DFT results

- CdAs2O6 [P-31m], +1% biaxial strain in the (0001) plane: GGA-PBEsol static dielectric constant ε_0 11
- yttrium niobate [P2/c], +1% biaxial strain in the (010) plane: GGA-PBEsol static dielectric constant ε_0 18
- AlScP2 [P3m1]: GGA-PBE static dielectric constant ε_0 13
- w-boron nitride, +2% biaxial strain in the (0001) plane: r²SCAN static dielectric constant ε_0 7 [experimental value: unstrained BN (phase not stated): static permittivity 4.1 (ceramic, at 1 MHz)]
- Cu3TeS3Cl [R3m], +3% biaxial strain in the (0001) plane, other dimensions held: GGA-PBEsol (remark: doubtful) static dielectric constant ε_0 14
- ZnMgO2 [Pmn2_1], +0.5% biaxial strain in the (001) plane: GGA-PBEsol static dielectric constant ε_0 7
- GaInS2 [P-6m2]: PBE+D3(BJ) (remark: doubtful) static dielectric constant ε_0 9
- HfZrO4 [Cmmm]: GGA-PBEsol static dielectric constant ε_0 30 [experimental value: Hf0.5Zr0.5O2 (orthorhombic Pca2_1 (ferroelectric), Pca21): static permittivity 32 (film, 10 nm, 300 K, capacitance-electric field measurement)]